DFT results

- Al2 As4 Cd1 In2 S4 Zn3(100) [P1]: LDA surface energy σ 0.45 J/m²
- F1 Na1 O4 Sr4 [I4/m]: PBEsol hydrogenic donor ionization energy E_D 32.54 meV, a_B* of a hydrogen-like donor 13.9 Å, total (electronic + ionic) dielectric constant ε_0 for screening of a point charge 15.6
- Sr2Si5N8 [Cc]: PBEsol ΔSCF, scaled to measurement estimated position of the lowest-energy 4f–5d absorption of trivalent cerium 3.07 eV
- O4 Pb1 Ti1 [P2/c]: r2SCAN+rVV10 total magnetic moment per atom 0.00 Bohr magnetons per atom
- Be1 O2 Zn1 [I4̄2d]: r2SCAN optical dielectric constant calculated with r2SCAN 3.58
- Ge1 Hf3 O8 [I4̄2m]: HSE06 calculated smallest valence-to-conduction band separation at the same k-point 6.57 eV, calculated band gap including spin-orbit coupling 6.36 eV, crystallographic density D_x 9.44 g/cm^3, ΔE vs. competing phases 16 meV per atom
- Hf2SiSe2 [R-3m]: r2SCAN crystallographic density D_x 7.78 g/cm^3, cohesion energy 5.63 eV atom⁻¹, DOS at E_F 0.215 per eV per atom
- Hf1 N2 [I4/mcm]: r2SCAN total magnetic moment per atom 0.00 Bohr magnetons per atom